DFT results

Calculations on HfZrO4 in #88 with RPBE yield a theoretical direct band gap of 4.470 eV.

With HSE06@PBE, we obtain for a (110) film of InP (about 12 Å thick, with Sb for the outermost P) a theoretical direct band gap of 1.094 eV.

Calculations on the (100) surface of In2GaSb3 in I-4m2 (9.2 Å film) with GGA-PBE yield a theoretical direct band gap of 0.488 eV.

With HSEsol, we obtain for the (11-20) surface of CuPt-ordered InGaAs2 in R3m (8.3 Å film) a theoretical direct band gap of 1.667 eV. Measurements on Ga0.5In0.5As (alloy, F-43m) find a band gap of 0.72 eV (polycrystal, 300 K, direct, n = 5e16 to 2.5e18 cm-3, photoconductivity).

With PBE0@PBE, we obtain for a two-dimensional crystal of LiO4I in #88 (2 ML) a theoretical direct band gap of 4.769 eV.

With r2SCAN meta-GGA, we obtain for GeSiO4 in #14 a theoretical direct band gap of 3.372 eV.

Calculations on orthorhombic GeSe with RPBE yield a theoretical direct band gap of 0.928 eV. Experimentally, GeSe (Pnma) has a smallest direct gap of 1.21 eV (orthorhombic layered, 300 K, photoreflectance).

With r2SCAN meta-GGA, we obtain for a BaSeS(010) slab in #9 (d_slab = 7.4 Å) a theoretical direct band gap of 1.367 eV.